DFT results

RbHTe (space group Amm2)
functional: r2SCAN+rVV10
volume: 31.3 Å³/atom

TiTl2Ge3O9 (space group P63/m)
functional: r²SCAN
volume: 14.6 Å³/atom
experiment: volume 14.48 Å³/atom (diffraction)

Pd6MgSi4 (space group P-6m2)
functional: r²SCAN
volume: 14.9 Å³/atom

EuCoOSe (space group P63mc)
functional: r²SCAN
volume: 18.7 Å³/atom

gold(III) fluoride (space group P6122)
functional: r2SCAN+rVV10
volume: 14.8 Å³/atom

SnBaGeO5 (space group C2/c)
functional: r²SCAN
volume: 14.4 Å³/atom

ZnCoFe (space group I4mm)
functional: r²SCAN
volume: 12.1 Å³/atom

NiCu2Rb3F9 (space group P-3m1)
functional: r2SCAN+U
volume: 13.5 Å³/atom

Rb2GeTeSeS (space group C2/m)
functional: r2SCAN+rVV10
volume: 34.5 Å³/atom

MgSc2HfS6 (space group R3)
functional: r²SCAN
volume: 21.0 Å³/atom

Co2Ti3Nb(PO4)6 (space group R3)
functional: r2SCAN+U
volume: 12.4 Å³/atom

Al3Ni2Eu2 (space group C2/m)
functional: r²SCAN
volume: 19.4 Å³/atom

Zn16IrZr2 (space group R3m)
functional: r²SCAN
volume: 14.7 Å³/atom

Ba2Zn2AsPO (space group Cm)
functional: r²SCAN
volume: 22.1 Å³/atom

KSb4F13 (space group I4/m)
functional: r2SCAN+rVV10
volume: 15.2 Å³/atom
experiment: volume 16.42 Å³/atom (diffraction)

Ir5Hf2Si3 (space group Cmc21)
functional: r²SCAN
volume: 15.0 Å³/atom

AlV6Ge (space group Pm-3)
functional: r²SCAN
volume: 13.5 Å³/atom

ScMg2CBi (space group P4/mmm)
functional: r²SCAN
volume: 18.3 Å³/atom

AlGaIr2Ti2 (space group P-6m2)
functional: r²SCAN
volume: 14.8 Å³/atom

Cs2RbBi2Cl9 (space group P321)
functional: r2SCAN+rVV10
volume: 32.8 Å³/atom

barium hexafluorophosphate (space group P1)
functional: r2SCAN+rVV10
volume: 13.2 Å³/atom

Y3MgPd12 (space group P4/mmm)
functional: r²SCAN
volume: 16.7 Å³/atom

PtRh2La6N (space group R3)
functional: r²SCAN
volume: 28.2 Å³/atom

AlGaZnZr (space group Pmmm)
functional: r²SCAN
volume: 16.6 Å³/atom